Compound; Symmetry; Case; experimental value; Functional; Remark; Volume [Å^3/atom]
MnFePd6; #123; -0.75% biaxial strain in the (001) plane; -; PET-OMat-S (machine-learned potential); -; 14.8
Na2SnAs2; Ibam; -; -; r2SCAN; -; 28.1
FeCo2Pt; #187; -; -; EAM (force field); -; 12.0
Cd5ZnTe6; P3m1; +1.5% biaxial strain in the (11-20) plane; -; bond-order (force field); -; 33.5
titania; #227; -; TiO2 (P42/mnm): volume = 10.41 Å³/atom (diffraction); PET-OMat-S (machine-learned potential); -; 24.8
Sc2InN3; #12; -; -; PBEsol; -; 11.7
Sn5OS4; I4/mmm; -; -; PBEsol; -; 22.1
magnesium metagermanate; #12; -1% biaxial strain in the (001) plane; unstrained MgGeO3 (C2/c): volume = 10.88 Å³/atom (293 K, diffraction); MACE-MPA-0 (machine-learned potential); -; 11.2
MoSBr; F-43m; -; -; SevenNet-l3i5 (machine-learned potential); -; 21.5
ordered Ta0.5Nb0.5GeSi; #8; -; -; PBEsol; -; 15.2
ZrPdTe2S2; #10; -; -; r2SCAN; -; 24.2
rock-salt aluminium nitride; -; -2% biaxial strain in the (111) plane; unstrained AlN (P63mc): volume = 10.43 Å³/atom (diffraction); MACE-MPA-0 (machine-learned potential); -; 8.0
Mn3Co6In2Sb; #164; -; -; PET-OMat-S (machine-learned potential); -; 13.4
ZrMo2 Laves phase; -; +0.8% biaxial strain in the (001) plane; unstrained ZrMo2 (Fd-3m): volume = 17.92 Å³/atom (diffraction); EAM (force field); -; 18.2
GeSi2; #12; -1.5% biaxial strain in the (001) plane; -; PW91; -; 21.3
ordered Ga0.5In0.5N; #8; -; -; PBE; -; 13.8
Pt3Cu; #47; -2.4% uniaxial strain along [001]; -; MACE-MPA-0 (machine-learned potential); -; 14.7
PtPdGeSi; #11; -; -; MACE-MPA-0 (machine-learned potential); -; 15.8
Fe3CoNi8; #47; -3.6% biaxial strain in the (001) plane; -; MEAM (force field); -; 10.8
Cu2Al3; #166; -; -; EAM (force field); doubtful: it relaxed to a cell whose proportions differ from the given one's by over 8%; 14.9
WSSe; #164; -2% biaxial strain in the (0001) plane; -; PET-MAD-S 1.6+D3(BJ) (machine-learned potential); -; 18.7
Li2MnCoAs2; #115; -1.2% biaxial strain in the (001) plane; -; PBE; doubtful; 15.0
anhydrite (calcium sulphate); #63; +1.6% uniaxial strain along [100]; unstrained CaSO4 (Cmcm): volume = 12.72 Å³/atom (diffraction); r2SCAN; -; 12.8
Ag3Au3Sn2; #6; -; -; SevenNet-0 (machine-learned potential); -; 19.7
HfWTi3C5; #160; +3% uniaxial strain along [0001]; -; PBEsol; -; 10.6
Y3TaO7; #65; -; Y3TaO7 (C2221): volume = 13.17 Å³/atom (diffraction); MACE-MPA-0+D3(BJ) (machine-learned potential); -; 13.6
ordered W2Si0.5Ge2.5; #44; -; -; PBE; -; 20.9
CuRh2O4; Fd-3m; -0.75% uniaxial strain along [110]; unstrained CuRh2O4 (I41/amd): volume = 10.76 Å³/atom (295 K, diffraction); PET-OMat-S (machine-learned potential); -; 11.3
NaBi2; #227; -; -; PBE+D3; -; 34.6
ε-indium(II) selenide; -; -2.4% biaxial strain in the (0001) plane; -; PBE+D3(BJ); -; 28.4
ZrWMo2N4; #10; +2% biaxial strain in the (010) plane; -; PBEsol; -; 10.6
trilithium antimonide; #225; -2.4% biaxial strain in the (111) plane; unstrained Li3Sb (Fm-3m): volume = 17.64 Å³/atom (diffraction); MACE-MPA-0 (machine-learned potential); -; 16.8